Computed values

WC predicts that cobalt tungsten phosphide (CoWP) (Pnma, no. 62) has a volume of 12.0 Å^3/atom. PBE predicts that lithium gold bromide (Li3AuBr4) (I4/mmm, no. 139) has a volume of 22.6 Å^3/atom. MACE-MPA-0 (machine-learned potential) gives rhombohedral BaTiO3 (R3m) (-1% biaxial strain in the (0001) plane) a volume of 13.3 Å^3/atom. Measurements on unstrained BaTiO3 (R3m) find a volume of 12.85 Å³/atom (diffraction). PBE predicts that strontium mercury lead selenide (SrHgPbSe3) (P-6, no. 174) has a volume of 39.6 Å^3/atom. PBE gives lithium orthovanadate (Pmn21, no. 31) (-1.6% [010] uniaxial strain) a volume of 10.8 Å^3/atom. In the lab, unstrained Li3VO4 (Pmn21) shows a volume of 10.65 Å³/atom (diffraction). PET-OMat-S (machine-learned potential) predicts that B4N3As (P3m1, no. 156) has a volume of 7.6 Å^3/atom. SevenNet-0 (machine-learned potential) gives WTeO6 (P4/mmm, no. 123) a volume of 14.1 Å^3/atom. PBE gives beta-tin (I41/amd, no. 141) (+1% equibiaxial strain in (001)) a volume of 28.8 Å^3/atom. In the lab, unstrained Sn (I41/amd) shows a volume of 27.06 Å³/atom (298 K, diffraction).